{"formula": "Al2 Mn1 Ni1", "sg": "Fm3̄m, No. 225", "case": "treated as non-magnetic", "xc": "r2SCAN meta-GGA", "calculated electronic band gap [eV]": 0.0}
{"formula": "Al1 Be1 Nd3 S4 Se3", "sg": "P6₃mc, No. 186", "xc": "DD-r²SCANH", "remark": "4f levels left out", "calculated electronic band gap [eV]": 3.7}
{"formula": "N5 Na1 O1 Sr2 Ti3", "sg": "P4/nmm, No. 129", "xc": "HSE06 hybrid DFT", "calculated electronic band gap [eV]": 1.8}
{"formula": "CdZn3Te4", "sg": "I-42m", "xc": "HSE06 hybrid DFT", "calculated electronic band gap [eV]": 2.1}
{"formula": "Cu1 La1 Si1", "sg": "I4₁md, No. 109", "xc": "r2SCAN meta-GGA", "calculated electronic band gap [eV]": 0.0}
{"formula": "Ge3 Hg1 In3 O14 Ta1", "sg": "R3̄m, No. 166", "xc": "HSEsol", "calculated electronic band gap [eV]": 2.3}
{"formula": "Ga1 Li5 Mg6 Na4 O32 Sb8", "sg": "I4̄, No. 82", "xc": "HSE06 hybrid DFT", "calculated electronic band gap [eV]": 4.2}
{"formula": "Ba1 O3 Sn1", "sg": "P6₃/mmc, No. 194", "xc": "HSE06 hybrid DFT", "calculated electronic band gap [eV]": 2.9, "experiment": "Ba1 O3 Sn1 (Pm-3m): band gap 3.0 eV"}
{"formula": "As8 In22 Mn1 Se24 Si1", "sg": "Cm, No. 8", "xc": "HSE06 hybrid DFT", "calculated electronic band gap [eV]": 0.9}
{"formula": "NaMn11Ge11O33(CO3)", "sg": "P1", "xc": "HSE06 hybrid DFT", "calculated electronic band gap [eV]": 2.1}
{"formula": "Ga3Te2S", "sg": "Cm", "xc": "HSE06 hybrid DFT", "calculated electronic band gap [eV]": 1.4}
{"formula": "RbSbTeSe", "sg": "R3m", "xc": "r²SCAN+rVV10", "calculated electronic band gap [eV]": 1.1}
{"formula": "S1 Te1 W1", "sg": "Cmc2₁, No. 36", "xc": "DD-r²SCANH with spin-orbit coupling", "calculated electronic band gap [eV]": 1.0}
{"formula": "Mo4RuOsSi2", "sg": "P4mm", "xc": "DFT (PBEsol)", "calculated electronic band gap [eV]": 0.0}
{"formula": "Ag10 Al5 F28 Ga1", "sg": "P4/m, No. 83", "xc": "HSE06 hybrid DFT", "calculated electronic band gap [eV]": 3.8}
{"formula": "BiCuO2", "sg": "P21/m", "xc": "optB86b-vdW", "calculated electronic band gap [eV]": 0.8}
{"formula": "TlLaO2", "sg": "R-3m", "xc": "HSE06 hybrid DFT", "calculated electronic band gap [eV]": 2.8}
{"formula": "Sr3SnO", "sg": "P63/mmc", "xc": "HSE06 hybrid DFT", "calculated electronic band gap [eV]": 1.2}
{"formula": "Mo3 Na1 Se3", "sg": "P6₃/m, No. 176", "xc": "HSEsol", "calculated electronic band gap [eV]": 0.5}
{"formula": "Hg1 O3 Zn2", "sg": "Fdd2, No. 43", "xc": "HSE06 hybrid DFT", "calculated electronic band gap [eV]": 0.9}
{"formula": "SnGe9", "sg": "I-4m2", "xc": "HSE06 hybrid DFT", "calculated electronic band gap [eV]": 0.4, "experiment": "Ge0.9Sn0.1 (alloy, Fd-3m): smallest direct gap 0.53 eV (film, 59 nm, 82 K, photovoltage spectroscopy)"}
{"formula": "scheelite-type NH₄IO₄", "case": "start: r²SCAN", "xc": "GW (G₀W₀@r²SCAN)", "calculated electronic band gap [eV]": 6.1}
{"formula": "Fe13 Nb8 Si3", "sg": "P3̄m1, No. 164", "xc": "r2SCAN meta-GGA", "calculated electronic band gap [eV]": 0.0}
{"formula": "C3 Li1 Te2 Y1", "sg": "P2₁/m, No. 11", "xc": "r²SCAN+rVV10", "calculated electronic band gap [eV]": 0.0}